Computed values

1. ZnBiPTe [#166]: TPSSh computed smallest valence-to-conduction band gap at the same k-point 0.949 eV
2. Ni2Mn [#12]: r²SCAN net magnetization 0.00 μ_B/atom
3. Fe2TaB4 [#71]: SevenNet-0 (machine-learned potential) volume per atom 8.8 Å^3/atom
4. CO2 [#60], at 1 gigapascals: r2SCAN+D3(BJ) (remark: doubtful) hole conductivity effective mass (directional harmonic mean) 2.752 m₀
5. CdSiP2 [I-42d], -0.8% uniaxial strain along [110]: vdW-DF-cx computed smallest valence-to-conduction band gap at the same k-point 1.351 eV; vs observed: unstrained CdSiP2 (chalcopyrite, I-42d): smallest direct gap = 2.75 eV (300 K, A, B, C transitions unresolved, electroreflectance)
6. LaZnAl [P63mc]: r2SCAN-L (remark: doubtful: the average over energy may be far from the value at the Fermi level itself, and can even change the other way) density of states N(E) averaged over approximately EF ± 0.2 eV 0.167 states/eV per atom
7. Ni2ZnBr6 [#162]: r2SCAN+rVV10 G_VRH 14.73 GPa, E_VRH 37.45 GPa, elastic stiffness coefficient c11 86.88 GPa, elastic stiffness coefficient c12 26.63 GPa, elastic stiffness coefficient c13 9.02 GPa, elastic stiffness coefficient c33 27.34 GPa
8. Bi3SbSeTe5 [#6], (001) biaxial strain, ε = +1%: HSEsol computed smallest valence-to-conduction band gap at the same k-point 0.445 eV
9. Ga7InSe7S [#156]: r2SCAN+D3(BJ) volume per atom 24.7 Å^3/atom
10. SnY3Mg2 [#164], (0001) biaxial strain, ε = -2.4%: GGA-PBEsol volume per atom 24.7 Å^3/atom
11. ZrS2, 2D slab, at the lattice parameters of SnS2: CHGNet 0.3.0 (machine-learned potential) (remark: without LO-TO splitting) highest-frequency Γ mode without LO–TO splitting 301 cm⁻¹
12. C26H12Br4FeO2S12 [C2/c], +2% biaxial strain in the (001) plane: HSE06+D3(BJ) largest on-site spin moment 3.991 μB
13. USbTe [#129]: LDA volume per atom 25.9 Å^3/atom; vs observed: volume = 28.15 Å³/atom (diffraction)
14. InCu2AgPd2 [#187], at 8 gigapascals: r²SCAN volume change -4.959 %
15. PdRb2O2 [#71]: LDA hole conductivity effective mass (directional harmonic mean) 1.601 m₀, G_VRH 31.73 GPa, E_VRH 82.74 GPa, Poisson's ratio (Voigt–Reuss–Hill average) 0.304, speed of sound (longitudinal, polycrystalline) 4.278 km/s
16. InAg2LiCl6 [#146]: r2SCAN-L electron effective mass m* 0.45 m₀
17. LiGeBiS3 [#156]: MACE-MPA-0 (machine-learned potential) elastic stiffness coefficient c44 15.45 GPa, Poisson's ratio (Voigt–Reuss–Hill average) 0.326
18. MnScC2 [#129]: HSE (remark: doubtful; without LO-TO splitting) highest-frequency Γ mode without LO–TO splitting 1316 cm⁻¹
19. RuCo3Si8 [Cmmm]: LAK (remark: doubtful: it includes the strain energy of another functional's geometry) formation energy from the elements -0.15 eV per atom
20. Al6WTa [#12]: MACE-MPA-0 (machine-learned potential) formation energy from the elements -0.26 eV per atom
21. InAuCuPd [#47], at 1.5 gigapascals: r²SCAN distance from Pd to its farthest first-shell neighbor 2.875 Å, volume change -1.028 %
22. B4P2AsSb [P3m1]: HSE12 photon energy at which the absorption coefficient reaches 10 μm⁻¹ 3.971 eV, power reflection coefficient at 589 nm 25.78 %, refractive index at 589 nm 3.063, optical extinction coefficient at a wavelength of 589 nm 0.001, refractive index at 193 nm 4.356, optical extinction coefficient at a wavelength of 193 nm 3.790
23. CeCu2Al3 [P6/mmm]: GGA-PBEsol volume per atom 16.7 Å^3/atom
24. TeSe [#186]: GGA-PBEsol volume per atom 42.5 Å^3/atom
25. CuBa3 [#65]: MACE-MPA-0 (machine-learned potential) formation energy from the elements 0.07 eV per atom
26. CuAuPd6 [#123]: GGA-PBEsol wavenumber of the lowest-lying optical phonon at the Brillouin zone centre (negative if imaginary) 97.20 cm⁻¹
27. BiIn [#187], +2% uniaxial deformation along [0001]: r2SCAN+D3(BJ) volume per atom 29.4 Å^3/atom; vs observed: unstrained BiIn (P4/nmm): volume = 29.88 Å³/atom (diffraction)
28. Hf3Ga2 [P4/mbm]: MS-B86bl formation energy from the elements -0.49 eV per atom
29. Cd6S2SeTe3 [Cm], +2% biaxial strain in the (001) plane, other dimensions held: AM05 computed smallest valence-to-conduction band gap at the same k-point 0.405 eV
30. PbPd5Ge [#123]: HSEsol volume per atom 16.0 Å^3/atom
31. GeSeTe, 2D slab, biaxial strain ε∥ = -1%: vdW-DF-cx computed energy band gap 0.00 eV
32. BiCr2Te6 [#162], ferromagnetic (11-20) planes stacked antiferromagnetically: LDA density of states N(E) averaged over approximately EF ± 0.4 eV 0.583 states/eV per atom, largest on-site spin moment 2.825 μB